HSE06 gives SnCu2MgOSe3 [Cm, #8] a calculated smallest valence-to-conduction band gap at the same k-point of 0.784 eV. DSH+SOC gives BiN2F5 [Immm, #71] (in the SbN2F5 lattice) a calculated smallest valence-to-conduction band gap at the same k-point of 8.503 eV. HSE06 predicts that MgS2 [Pa-3] (+2% biaxial strain in the (001) plane) has a calculated smallest valence-to-conduction band gap at the same k-point of 3.755 eV. Hartree-Fock gives Al5GaP5As [Cm, #8] a calculated smallest valence-to-conduction band gap at the same k-point of 8.123 eV. r2SCAN gives Bi3Cs3Te2SSe3 [Cm, #8] a calculated smallest valence-to-conduction band gap at the same k-point of 1.397 eV. HSE06+D3 gives SiF4 [I-43m, #217] a calculated smallest valence-to-conduction band gap at the same k-point of 10.85 eV. LDA predicts that SrO2 [Immm, #71] ([100] axis strained by +2%, remaining dimensions unchanged) has a calculated smallest valence-to-conduction band gap at the same k-point of 2.137 eV. MN12-SX gives Tl3VO4 [Imm2] (+0.75% uniaxial strain along [100]) a calculated smallest valence-to-conduction band gap at the same k-point of 3.772 eV. PBEsol gives AlAgSe2 [P-4m2, #115] a calculated smallest valence-to-conduction band gap at the same k-point of 0.668 eV. When AlAgSe2 (I-42d) is measured, the band gap is 2.5 eV. HSEsol gives MgHgZn3Se5 [R3m] a calculated smallest valence-to-conduction band gap at the same k-point of 1.185 eV. HSEsol+SOC gives Zn2CdMg2O5 [R3m, #160] a calculated smallest valence-to-conduction band gap at the same k-point of 2.116 eV and an orientationally averaged effective hole mass (harmonic average) of 0.951 m₀. GW (G0W0@PBE) gives AuC2N3 [Cmcm, #63] ((001) biaxial strain, ε = -1.2%) a calculated smallest valence-to-conduction band gap at the same k-point of 3.966 eV. PBEsol gives BeCs2O2 [I4/mmm, #139] a calculated smallest valence-to-conduction band gap at the same k-point of 2.859 eV. HSE06 gives HfSrO3 [R-3, #148] a calculated smallest valence-to-conduction band gap at the same k-point of 6.280 eV. Measurements on HfSrO3 (Pnma) find a band gap of 6.1 eV (film, spectroscopic ellipsometry). B3LYP predicts that LuCsO2 [P63/mmc, #194] (in the RbLuO2 lattice) has a calculated smallest valence-to-conduction band gap at the same k-point of 4.943 eV. r2SCAN gives GaScAg2Se2Te2 [C2, #5] a calculated smallest valence-to-conduction band gap at the same k-point of 1.559 eV. PBEsol predicts that NbRb2SeCl5 [I4mm, #107] (pressurized to 2 GPa) has a calculated smallest valence-to-conduction band gap at the same k-point of 1.281 eV. PBEsol+D3(BJ) gives Zn2CdSe2Te [Cmc21, #36] a calculated smallest valence-to-conduction band gap at the same k-point of 0.855 eV. HSE06 gives MgCaO2 [P4/nmm, #129] a calculated smallest valence-to-conduction band gap at the same k-point of 4.599 eV. DD-RSH-CAM predicts that AlAgS2 [P3m1, #156] ((11-20) biaxial strain, ε = +1.5%) has a calculated smallest valence-to-conduction band gap at the same k-point of 2.995 eV. As measured, unstrained AlAgS2 (chalcopyrite, I-42d) has a band gap of 3.13 eV. r2SCANh gives ordered Hg0.75Zn0.25Se [R3m, #160] a calculated smallest valence-to-conduction band gap at the same k-point of 0.194 eV. HSE06 predicts that Lu2CrO6 [I-42m] has a calculated smallest valence-to-conduction band gap at the same k-point of 4.084 eV. r2SCAN predicts that Cd2Be2S3Se [Pmm2] has a calculated smallest valence-to-conduction band gap at the same k-point of 2.247 eV. LMBJ predicts that Pb2HfGeO8 [Cmm2, #35] has a calculated smallest valence-to-conduction band gap at the same k-point of 1.815 eV. SCAN+rVV10 predicts that γ-P3N5 ([100] axis strained by -3%, remaining dimensions unchanged) has a calculated smallest valence-to-conduction band gap at the same k-point of 3.841 eV. r2SCAN predicts that Ba3SrHf4O12 [Amm2] (+3.6% biaxial strain in the (001) plane) (remark: doubtful) has a calculated smallest valence-to-conduction band gap at the same k-point of 3.942 eV. vdW-DF2 gives LuSbO4 [I41/a] a calculated smallest valence-to-conduction band gap at the same k-point of 1.860 eV. HSE06 predicts that Al3PAsSb [Imm2, #44] has a calculated smallest valence-to-conduction band gap at the same k-point of 1.854 eV. r2SCAN+rVV10 predicts that SnPb3Se3Te [R3m, #160] ((0001) biaxial strain, ε = -1%) has a calculated smallest valence-to-conduction band gap at the same k-point of 0.365 eV. HSE06 predicts that BaNaSF [P4/nmm, #129] ([001] axis strained by +3.6%, remaining dimensions unchanged) has a calculated smallest valence-to-conduction band gap at the same k-point of 4.128 eV. HSE06 gives CdAs2O6 [P-31m, #162] a calculated smallest valence-to-conduction band gap at the same k-point of 4.363 eV. WC gives GeC [R-3m, #166] ((10-10) biaxial strain, ε = +1.5%) a calculated smallest valence-to-conduction band gap at the same k-point of 1.491 eV.